r2SCAN predicts that the TaIr2HfSr4O12 (112) surface [No. 2] has a surface energy of 1.5 J/m2.

r²SCAN, without spin-orbit coupling, at 300 K predicts that Sn12Ge11TeO48 [No. 10] has a density-of-states mass of the electrons of 0.65 mₑ and a density-of-states mass of the holes of 4.52 mₑ.

r²SCANh predicts that ZnCa4O5 [No. 79] has a volume of 13 Å³/atom.

the study of a defect (r²SCAN+rVV10, against HSE06's band edges, with one trapped carrier's self-interaction removed) predicts that Sb_Te in BeCd3Te4 [No. 215] has a defect's formation energy in mid-gap, under the growth that favours it of 0.45 eV.

r2SCAN gives Ga2Mo6N9 [P-62m] a bulk modulus of 165 GPa.

r2SCAN gives the CuY2LiSe4 (010) surface [No. 14] a surface energy of 0.4 J/m2.

r2SCAN gives the (110) surface of AgCr2F7 [P-1] a surface energy of 0.7 J/m2.

r2SCAN predicts that In3GaO6 [Pmmn] has a volume of 12 Å³/atom.

the study of adsorption in HSE06+D4 (starting from r²SCAN's structures) predicts that the Hf2AlScAg2Se8 (110) surface [No. 17] (slab: large) has an adsorption energy of CO by HSE06+D4 of -0.77 eV.

HSE06 gives AlGa5Sb5As [No. 25] a theoretical band gap of 0.9 eV.

r²SCANh predicts that BaCd18Zn17Se36 [I-42m] has a formation energy of -0.9 eV/atom.

r²SCAN+rVV10 gives bismuth disulfide [No. 12] a density of 6.27 g/cm³, an energy above competing phases of 35 meV/atom and a cohesive energy of 3.24 eV/atom.

HSE06 gives ordered Cd0.25Zn0.75S [No. 121] a theoretical band gap of 3.0 eV. Experiment gives Cd0.25Zn0.75S (alloy, P63mc) a band gap of 3.2 eV (film, optical absorption).

r²SCAN+rVV10 predicts that Sn2MgCa2Li2Te6 [No. 166] has a theoretical band gap of 1.1 eV.

r²SCAN+rVV10 predicts that the ordered K0.5Na2.5As (010) surface [No. 71] has a surface energy of 0.3 J/m2.

r²SCAN+U+rVV10 predicts that copper pyrovanadate [No. 5] has a bulk modulus of 36 GPa. As measured, Cu2V2O7 (C2/c) has a bulk modulus of 53.9 GPa (single crystal, single-crystal X-ray diffraction in helium).

r2SCAN predicts that AlCuLi [No. 164] has a formation energy of -0.1 eV/atom.

r²SCAN+rVV10 gives silicon ditelluride [No. 14] a net magnetic moment of 0.0 μB/atom.

r2SCAN gives Ta2Pt2C [P-3m1] a density of 17.44 g/cm³, an energy above competing phases of 199 meV/atom, a cohesive energy of 7.51 eV/atom and a states at Fermi level of 0.79 per eV per atom.

r2SCAN gives the (001) surface of LiMgCuAl [I-4m2] a surface energy of 1.1 J/m2.

learned potential, on a structure that it relaxed and DFT didn't predicts that the SnRh (100) surface [No. 198] has an adsorption energy of CO by a learned potential, on a structure that it relaxed and DFT didn't of -1.45 eV.

r²SCAN+rVV10 predicts that Al5LiAs4S2 [No. 26] has a shear modulus of 34 GPa and a Young's modulus of 86 GPa.

r2SCAN gives the Os3Mn2Si (100) surface [No. 63] a surface energy of 2.7 J/m2.

r2SCAN gives the Ni3Sb (111) surface [No. 221] (remark: on (111), with the saddle 0.24 eV below the gas) a barrier to splitting gaseous H2S in r2SCAN of 0.00 eV.